| compound | symmetry | system | functional | remark | result | expt. |
|---|---|---|---|---|---|---|
| L10 PdCo | - | - | r²SCAN | - | volume per atom 13.2 Å³/atom | - |
| wurtzite SiC | - | biaxially strained by +0.8% in the (10-10) plane | PBE+D3 | - | electron effective mass m* 0.36 mₑ | unstrained SiC (phase not stated): electron mass 0.6 m_e |
| hexagonal CuAgCo2 | P-6m2 | fixed Co2AgAl cell | optB88-vdW | - | magnetic moment per atom 0.82 Bohr magnetons per atom | - |
| orthorhombic SiGe | Pmma | under biaxial strain of -3% in the (010) plane, other dimensions fixed | rSCAN | - | lowest zone-centre optic mode frequency (negative when imaginary) 98.19 cm⁻¹ | - |
| Bi2STe2 | - | isolated sheet | GGA-PBE | - | lowest zone-centre optic mode frequency (negative when imaginary) 35.27 cm⁻¹ | - |
| orthorhombic Ti3SrBa2O9 | Cmmm | - | SevenNet-l3i5 (machine-learned potential) | - | volume per atom 12.8 Å³/atom | - |
| NbSnS4 | Cmmm | - | GGA-PBEsol | - | formation energy from the elements -0.58 eV atom⁻¹ | - |
| MoPt2-type Ni2V | - | -2% axial strain in the [010] direction | MEAM (force field) | doubtful: it relaxed to a cell whose proportions differ from the given one's by over 8% | volume per atom 12.0 Å³/atom | unstrained Ni2V (Immm): volume 11.57 Å³/atom (diffraction) |
| cubic Au2RbNa | Fm-3m | - | PET-OMAD-S (machine-learned potential) | - | lowest zone-centre optic mode frequency (negative when imaginary) 28.21 cm⁻¹ | - |
| monoclinic NbLa2CaO6 | P2_1/c | - | GGA-PBE | doubtful | N(E) within ~0.4 eV of E_F 0.437 states/eV per atom | - |
| Lu12Ni6In | Im-3 | - | GGA-PBE | - | highest spin moment of any atom 0.000 Bohr magnetons | - |
| tetragonal ZrBaO3 | I4/mcm | -1.5% axial strain in the [001] direction | rigid-ion Morse (force field) | doubtful | energy relative to the unstrained structure 3.827 meV atom⁻¹; uniaxial stress σ (positive in tension) -5.680 GPa | - |
| tetragonal AlGa6InN8 | P-42m | - | GGA-PBEsol | - | volume per atom 12.1 Å³/atom | - |
| trigonal GaIn3P4 | P3m1 | -1% axial strain in the [1-100] direction | GFN1-xTB (tight binding) | - | volume per atom 25.3 Å³/atom | - |
| cubic MnCo3Fe4 | Im-3m | - | GGA-PBEsol | - | volume per atom 11.0 Å³/atom | - |
| orthorhombic WNb2RuC4 | Pmm2 | - | GGA-PBEsol | - | formation energy from the elements -0.10 eV atom⁻¹ | - |